Computed values

Crystal  Space group  System  measured  Method  Remark  Result
GeC  R-3m  +3% uniaxial strain along [1-100]  -  LDA  -  hole eff. mass (directional harmonic avg.) 0.309 mₑ
Li<sub>4</sub>H<sub>3</sub>Cl  No. 221  -  -  PBE  doubtful  hole eff. mass (directional harmonic avg.) 1.442 mₑ
HgZn<sub>2</sub>S<sub>3</sub>  No. 156  -  -  PBEsol  -  CBM effective mass 0.10 mₑ
indium arsenide  -  at 1.5 GPa  InAs (F-43m) at ambient pressure: volume 27.79 Å³/atom (diffraction)  GFN1-xTB (tight binding)  -  average volume per atom 27.4 Å^3/atom
tetragonal germanium disulfide  No. 122  -  -  HSE06@PBE  -  calculated direct band gap 3.740 eV
TaCo2Ag  P4/mmm  -  -  PBEsol  without LO-TO splitting  highest phonon wavenumber at q = 0 (without LO–TO splitting) 265 cm^-1
AlB2-type yttrium diboride  -  -  a = 3.304, c = 3.846 Å (AlB2 type), density 5.07 g/cm³ (AlB2 type, calculated from lattice constants, X-ray density)  PBEsol  -  cell length a 3.275 Å; unit-cell parameter c 3.821 Å; volumetric mass density 5.172 g/cm^3; avg. NN distance r<sub>NN</sub> 2.156 Å; minimum first-shell distance around B 1.891 Å; distance from boron to the furthest atom in its first coordination sphere 1.891 Å
NiCu2Ag  P4/mmm  -  -  PBEsol  -  ΔE<sub>f</sub> 0.13 eV/atom
In<sub>3</sub>AlP<sub>4</sub>  No. 115  -  -  PBEsol  -  cell length a 4.082 Å; unit-cell parameter c 11.54 Å; volumetric mass density 4.277 g/cm^3; avg. NN distance r<sub>NN</sub> 2.482 Å
ScAg<sub>2</sub>Ga  No. 225  -  -  PBEsol  -  volumetric mass density 8.012 g/cm^3; avg. NN distance r<sub>NN</sub> 2.812 Å; cell length a 6.494 Å; mean distance d<sub>avg</sub> of the 8 nearest atoms from the Ga site 2.812 Å
GaBAs2  R3m  -  -  PBEsol  -  shear modulus (VRH average) 64.73 GPa; isotropic Young's modulus in the Voigt–Reuss–Hill (VRH) scheme 157.5 GPa; elastic constant C<sub>11</sub> 175.3 GPa; elastic constant C<sub>12</sub> 45.38 GPa; elastic constant C<sub>13</sub> 42.58 GPa
TiHfCN  P3m1  -  -  PBEsol  without LO-TO splitting  highest phonon wavenumber at q = 0 (without LO–TO splitting) 721 cm^-1
LiF  Fm-3m  at 15 GPa  LiF (Fm-3m) at ambient pressure: density 2.646 g/cm³ (single crystal, extrapolated to 0 K); LiF (NaCl type, Fm-3m) at ambient pressure: a = 4.028 Å  PBEsol  -  cell length a 3.811 Å; volumetric mass density 3.112 g/cm^3; avg. NN distance r<sub>NN</sub> 1.906 Å; minimum first-shell distance around F 1.906 Å; distance from fluorine to the furthest atom in its first coordination sphere 1.906 Å; relative volume change -13.69 %
α-magnesium  -  +0.5% biaxial strain in the (0001) plane  -  PBE  doubtful  Fermi velocity averaged over the Fermi surface 9.481 10⁵ m/s
half-Heusler TiCoSb  F-43m  -  -  PBEsol  -  CBM effective mass 2.03 mₑ
Heusler LiPd<sub>2</sub>Ge  -  -2% uniaxial strain along [001]  -  PBE  -  DOS within ~0.2 eV of E<sub>F</sub> 0.473 states/eV per atom; Fermi velocity averaged over the Fermi surface 6.744 10⁵ m/s; strain energy -0.025 meV per atom; axial stress under uniaxial loading (tensile positive) -0.154 GPa
KLiS  No. 129  -  -  PBEsol  -  shear modulus (VRH average) 19.16 GPa; isotropic Young's modulus in the Voigt–Reuss–Hill (VRH) scheme 47.53 GPa; elastic constant C<sub>11</sub> 61.95 GPa; elastic constant C<sub>12</sub> 12.18 GPa; elastic constant C<sub>13</sub> 20.32 GPa
alpha-germanium telluride  No. 160  -2.4% biaxial strain in the (0001) plane  -  mBJ  -  calculated direct band gap 0.884 eV
NiAs-type palladium monotelluride  -  -  -  PBEsol  -  DOS within ~0.2 eV of E<sub>F</sub> 0.488 states/eV per atom; Fermi velocity averaged over the Fermi surface 6.029 10⁵ m/s; direction-averaged Drude plasma frequency 5.972 eV; ab-plane unscreened plasma frequency 5.444 eV; unscreened plasma frequency along c 6.908 eV; ρ × λ (directional average) 9.379 10⁻¹⁶ Ω m²
LiZnN  F-43m  at 5 GPa  LiZnN (F-43m) at ambient pressure: band gap 1.98 eV (photoacoustic spectroscopy)  LDA  -  calculated bandgap energy 1.11 eV
ScAlN<sub>2</sub>  No. 129  +2.4% biaxial strain in the (001) plane  -  r2SCAN  -  out-of-plane strain ε<sub>⊥</sub> for the (001) orientation -1.462 %
CuAu-ordered GaAlN<sub>2</sub>  -  -  -  HSE06  -  calculated bandgap energy 4.18 eV
ruthenium diphosphide  No. 71  -  RuP2 (Pnnm): volume 14.42 Å³/atom (diffraction)  PBEsol  -  average volume per atom 14.6 Å^3/atom
CSi<sub>7</sub>  No. 121  -  -  GFN1-xTB (tight binding)  -  average volume per atom 18.7 Å^3/atom
Ba<sub>2</sub>NBr  No. 166  -  -  r2SCAN  -  volumetric mass density 5.219 g/cm^3; avg. NN distance r<sub>NN</sub> 2.964 Å; cell length a 4.137 Å; unit-cell parameter c 23.73 Å; mean distance d<sub>avg</sub> of the 6 nearest atoms from the Br site 3.452 Å
Ta<sub>2</sub>Ag  No. 164  -  -  PBEsol  -  lowest Γ-point phonon frequency excluding acoustic modes (imaginary reported as negative) -29.48 cm^-1
silicon carbide  No. 156  -1% uniaxial strain along [1-100]  unstrained SiC (6H, P63mc): band gap 2.9 eV (298 K)  HSE06  -  calculated bandgap energy 1.39 eV
Al2AsSb  P-4m2  -1% biaxial strain in the (001) plane  -  PET-OMat-S (machine-learned potential)  without LO-TO splitting  highest phonon wavenumber at q = 0 (without LO–TO splitting) 354 cm^-1
C15 HfW2  Fd-3m  -1% uniaxial strain along [111]  unstrained HfW2 (Fd-3m): volume 18.08 Å³/atom (diffraction)  PBE  -  average volume per atom 18.3 Å^3/atom
GaBPSb  No. 156  -  -  LDA  -  CBM effective mass 0.35 mₑ
cubic perovskite potassium magnesium fluoride  -  +1.6% biaxial strain in the (001) plane  -  GW (G0W0 from PBE)  -  calculated bandgap energy 11.22 eV
B3 beryllium sulfide  -  +2.4% uniaxial strain along [111]  -  r2SCAN  -  hole eff. mass (directional harmonic avg.) 0.476 mₑ; strain energy 4.967 meV per atom; axial stress under uniaxial loading (tensile positive) 4.575 GPa